## monoclinic In₅AlAs₆ (space group Pm), neutral In vacancy (site 4 of 5), supercell of 24 atoms
r2SCAN meta-GGA results
average outward relaxation of the first-neighbor shell around the defect: -0.222 Å
maximum atomic displacement in the host lattice: 0.279 Å

## tetragonal ordered LaIn₀.₂Al₀.₈ (space group P4/mmm), Pb at the Al position (site 2 of 2), 1-in-16 replacement
vdW-DF-cx results
remark: doubtful: it includes the strain energy of another functional's geometry
substitution energy E_sub: -0.33 eV

## trigonal ordered Cd₀.₂₅Zn₀.₇₅S₀.₅Te₀.₅ (space group P3m1), As at the Te position (site 1 of 2), 1-in-8 replacement
r2SCAN meta-GGA results
cell length a: 4.120 Å
lattice constant c: 13.59 Å
mean distance between the dopant and its 4 nearest neighbours: 2.396 Å
ΔV/V (per-atom volumes): -1.970 %

## tetragonal SrMnSn (space group P4/nmm), neutral native Sn interstitial, supercell of 24 atoms
r2SCANh results
calculated widest band gap in the vicinity of the Fermi level: 0.272 eV
calculated occupied-unoccupied gap: 0.272 eV
total magnetization of the cell: 0.000 μ_B
highest spin moment of any atom: 4.454 μ_B

## SrPtAs (space group P-6m2), (11-20) surface, 8.5 Å film
HSE06 hybrid DFT results
near-Fermi-level density of states (DOS, window half-width ≈ 0.2 eV): 0.557 states/eV per atom

## orthorhombic ScInS₃ (space group Cmc2₁), 2D sheet, 2-layer slab
DFT-LDA results
EA: 4.85 eV

## ThSi2-type YSi₂(110) surface, slab thickness = 5.5 Å
GGA-PBEsol results
WF: 3.92 eV
measured: YSi2 (phase not stated): work function = 3.48 eV (thermionic emission)

## orthorhombic Mg₂GeO₄ (space group Pbam)
HSE06 hybrid DFT results
volume per atom: 9.7 Å3/atom
measured: Mg2GeO4 (Fd-3m): volume = 10.01 Å³/atom (diffraction)

## tetragonal Ti₆O₂N (space group P4₂/mnm)
r2SCAN meta-GGA results
near-Fermi-level density of states (DOS, window half-width ≈ 0.4 eV): 0.573 states/eV per atom

## tetragonal MnGaAl₂(100) surface (space group I4/mmm), slab thickness = 5.6 Å
SOGGA results
remark: doubtful: it includes the strain energy of another functional's geometry
surface energy per unit area: 1.80 J m-2

## orthorhombic AgCd₂GaSe₄ (space group Fmm2)
GGA-PBEsol results
directionally averaged hole effective mass (harmonic mean): 0.121 m0

## TiNbC (space group R-3m), neutral Ti-on-Nb antisite, 24-atom cell
MGGAC results
near-Fermi-level density of states (DOS, window half-width ≈ 0.4 eV): 0.626 states/eV per atom